[DFT-LDA] NiRhAl2 [P4/mmm]: θD from elastic constants = 522.3 K
[DFT-LDA] Li4H3I [Pm-3m]: θD from elastic constants = 411.6 K
[r²SCAN] Ru3Ag [P4/mmm]: θD from elastic constants = 410.2 K
[PBE+D3(BJ)] fluorite-type LuH2 [Fm-3m]: θD from elastic constants = 393.6 K [measured: Debye temperature 361 K]
[GGA-PBEsol] ordered Ga0.75Al0.25P [P-4m2]: θD from elastic constants = 451.4 K
[PET-OMAD-S (machine-learned potential)] V2MoB6 [R-3m]: θD from elastic constants = 914.8 K
[r²SCAN] TaNbSi [P3m1]: θD from elastic constants = 268.0 K
[GGA-PBEsol] MoAlN2 [P3m1]: θD from elastic constants = 558.4 K
[DFT-LDA] ScY2AlN4 [Cmmm]: θD from elastic constants = 704.1 K
[GGA-PBEsol] MnP-type PdSi [Pnma]: θD from elastic constants = 404.1 K
[r²SCAN] B2 YCu: θD from elastic constants = 298.9 K [measured: YCu (Pnma): Debye temperature 260 K (calorimetric, calorimetry 2-80 K)]
[GGA-PBEsol] Ga2S3 [R-3c]: θD from elastic constants = 343.5 K
[GGA-PBEsol] w-BN, at 5 GPa: θD from elastic constants = 1922 K [measured: BN (w-BN (wurtzite), P63mc) at ambient pressure: Debye temperature 1460 K]
[PET-OMAD-S (machine-learned potential)] Ta2AlB6 [R-3m]: θD from elastic constants = 660.0 K
[GGA-PBEsol] MgCdBeS3 [P3m1]: θD from elastic constants = 299.6 K
[GGA-PBEsol] hexagonal HfB2: θD from elastic constants = 722.0 K [measured: Debye temperature 499 K (calorimetric, low-temperature heat capacity)]